Computed values

When Au2GeP2 (space group C2/m) is calculated with G₀W₀@r²SCAN, the excited-electron lifetime at 2 eV from one-shot GW is 14.3 fs, the G₀W₀ IMFP for 2 eV electrons is 8.1 nm, the G₀W₀ IMFP for 5 eV electrons is 1.7 nm, the G0W0 hole lifetime at 2 eV is 7.1 fs and the inelastic scattering length of holes at 2 eV in the G0W0 approximation is 2.7 nm. We ran derived from AMSET without the carriers' screening of phonons (r²SCAN's bands fitted to HSE06's, with spin-orbit coupling), and from the phonons' Boltzmann equation (r²SCAN+rVV10) on ordered Mg0.75Hg0.25Te (space group I-42m) (temperature: 600, bands: hse06, carriers: electrons, doping: 19) and found that its figure of merit zT at 600 K and optimal electron doping, with κl scaled from its 300 K value is 0.188. We ran r²SCAN+rVV10 on SbTe2Se6 (space group C2/m) and found that its majority-minus-minority spin polarisation of the current is 0.00 %, its rms Fermi velocity is 3.77 10⁵ m/s, its lowest plasma frequency ωp along any direction is 1.58 eV, its resistivity scaling figure of merit ρ0 × λ is 49.4 10⁻¹⁶ Ω m², its ρλ figure of merit along the optimum axis is 40.3 10⁻¹⁶ Ω m² and its resistivity–mean free path product along the least favorable axis is 78.9 10⁻¹⁶ Ω m². When SnHgCu2Se2S2 (space group C2) is calculated with HSE06 hybrid DFT, the calculated energy band gap is 0.44 eV. We ran Boltzmann equation in r²SCAN+rVV10 on In2Zn3Te6 (space group C2) (temperature: 300) and found that its lattice thermal conductivity (κxx + κyy + κzz)/3 at 300 K (r2SCAN, BTE) is 3.76 W/(m K), its smallest eigenvalue of the κL tensor at 300 K (r2SCAN-BTE) is 3.58 W/(m K), its highest-to-lowest directional ratio of lattice thermal conductivity κl at 300 K obtained by solving the BTE with r2SCAN force constants is 1.11, its mean relative phonon linewidth at 300 K (BTE, r2SCAN) is 1.20 % and its relative coherence contribution to the lattice thermal conductivity at 300 K (BTE, r2SCAN) is 1.89 %. We ran r²SCAN+rVV10 on Sn2CuSb3 (space group Cc) and found that its bulk modulus B0 is 52 GPa. We ran r²SCAN+rVV10 on Ag2HgGeS4 (space group I-42m) and found that its formation energy per atom is -0.27 eV per atom. When Pb2Pd (space group I4/mcm) is calculated with r²SCAN+rVV10, the V/N is 23.1 Å3/atom. Experimentally, it has a volume of 22.95 Å³/atom (diffraction). When Ti3TaC (space group C2/m) is calculated with r2SCAN meta-GGA, the shear modulus is 61 GPa and the tensile modulus is 162 GPa. When Sc5SbTe4 (space group R-3m) is calculated with r²SCAN, for the best-conducting or the mean polarisation (remark: above a zero of ε1 at 1.52 eV that is too damped to count), the lowest plasmon energy for the most conductive or the average polarisation is 16.59 eV. When Pd2GdO4 (space group I4_1/a) is calculated with r²SCAN, with independent particles, the Im(ñ) of the film at 248 nm is 1.05 and the film n at 248 nm is 1.99. We ran Boltzmann equation in r²SCAN on MgZn2P2 (space group P-3m1) and found that its relative coherence contribution to the lattice thermal conductivity at 300 K (BTE, r2SCAN) is 7.00 %, its highest-to-lowest directional ratio of lattice thermal conductivity κl at 300 K obtained by solving the BTE with r2SCAN force constants is 1.46, its smallest eigenvalue of the κL tensor at 300 K (r2SCAN-BTE) is 2.61 W/(m K), its mean relative phonon linewidth at 300 K (BTE, r2SCAN) is 4.60 % and its lattice thermal conductivity (κxx + κyy + κzz)/3 at 300 K (r2SCAN, BTE) is 3.41 W/(m K). When Mn5B6 (space group Cmmm) is calculated with r2SCAN meta-GGA, the shear modulus is 190 GPa and the tensile modulus is 453 GPa. We ran Ziman's formula (on r²SCAN's electron-phonon coupling, with PBEsol's spin-orbit correction) on Hf3InC2 (space group P63/mmc) and found that its d ln ρe-ph/dT at T = 300 K (r2SCAN, SOC-corrected where applicable) is 0.397 % per K. When BiAl2As (space group I-42d) is calculated with ensemble Monte Carlo (on r²SCAN's valleys corrected by HSE06), the electron drift velocity under an applied field of 100 kV/cm is 0.95 10⁷ cm/s. We ran r²SCAN+U on Cu2MgP2O8 (space group P2_1/c) and found that its shear modulus is 45 GPa and its tensile modulus is 115 GPa.